DFT results

Calculations on Pt3Pd3Ag3In2Si (space group Cmm2) with DFT-LDA yield a calculated VBM–CBM gap of 0.00 eV.
With HSE06 hybrid DFT, we obtain for CaF2-type cobalt disilicide ([111] axis strained uniaxially by -3%) a calculated VBM–CBM gap of 0.00 eV.
Calculations on InAsS4 (space group I-4) with DD-r2SCANH yield a calculated VBM–CBM gap of 3.44 eV.
With HSE06 hybrid DFT, we obtain for beryllium telluride (space group F-43m) (shear strain of +2.25% between the [110] and [001] directions) a calculated VBM–CBM gap of 2.60 eV. In experiments on unstrained BeTe (F-43m), the band gap is 2.8 eV (indirect).
Calculations on VNb2HfC4 (space group P4/mmm) with HSE06 hybrid DFT yield a calculated VBM–CBM gap of 0.00 eV.
With rMS-RPBEl, we obtain for CuIrMo6 (space group P4/mmm) a calculated VBM–CBM gap of 0.00 eV.
With HSE06 hybrid DFT, we obtain for Ba3In2As3P (space group C2) (at 1 GPa) a calculated VBM–CBM gap of 1.54 eV.
With ωB97X, we obtain for TaLaBa2O6 (space group C2/m) (5 GPa) a calculated VBM–CBM gap of 10.29 eV.
Calculations on Mg2CaNSb (space group P4/mmm) with MN15 yield a calculated VBM–CBM gap of 2.28 eV.
Calculations on coloradoite (mercury telluride) (4 GPa) with DFT (PBEsol) yield a calculated VBM–CBM gap of 0.00 eV. In the lab, HgTe (zincblende, F-43m) at ambient pressure shows a band gap of 0.0 eV (298 K, zero-gap, direct).
With HSE06 hybrid DFT, we obtain for zinc-blende InSb (space group F-43m) a calculated VBM–CBM gap of 0.26 eV. When it is measured, the band gap is 0.24 eV (zinc blende).
Calculations on K2LiP (space group R3m) with HSE06 hybrid DFT yield a calculated VBM–CBM gap of 0.52 eV.
With SOGGA, we obtain for Ru4MoSc3 (space group P4/mmm) a calculated VBM–CBM gap of 0.00 eV.
Calculations on HgBeGeTe4 (space group I-4) with r2SCAN0 yield a calculated VBM–CBM gap of 1.72 eV.
Calculations on GaZn2SrGe (space group I4mm) with HSE06 hybrid DFT yield a calculated VBM–CBM gap of 0.00 eV.
Calculations on Hg3Cd2ZnTe6 (space group P3m1) with HSE06 hybrid DFT yield a calculated VBM–CBM gap of 0.59 eV.